crystal & symmetry & system & method & result & observed \\
\hline
MnB$_2$ (manganese diboride) & P6/mmm, no. 191 & +0.8% biaxial strain in the (0001) plane & DFT (r2SCAN) & density of states within about 0.4 eV of the Fermi energy 0.138 states/eV per atom; largest single-site spin moment (m$_{max}$) 2.827 μ_B & unstrained MnB2 (P6/mmm): ordered moment 2.6 μB (powder, for Mn, neutron diffraction) \\
Pb$_2$ZnSeTe$_2$ & P3m1, no. 156 & - & DFT (r2SCAN) & a-axis length 4.344 Å; unit cell dimension c 11.48 Å; volumetric mass density 7.200 g/cc; avg. NN distance r$_{NN}$ 2.870 Å; shortest Pb–neighbor distance in the first coordination shell 2.906 Å; longest Pb–X distance (X = first-shell neighbor) 3.653 Å & - \\
rock salt hafnium monocarbide & - & -1% biaxial strain in the (001) plane & DFT (r2SCAN) & density of states within about 0.2 eV of the Fermi energy 0.130 states/eV per atom & - \\
silicon-III & - & +3% biaxial strain in the (001) plane, other dimensions held & SCC-DFTB (tight binding) & strain energy 24.31 meV per atom; direction-averaged in-plane stress σ$_{ip}$ (positive for tension) 6.570 GPa & - \\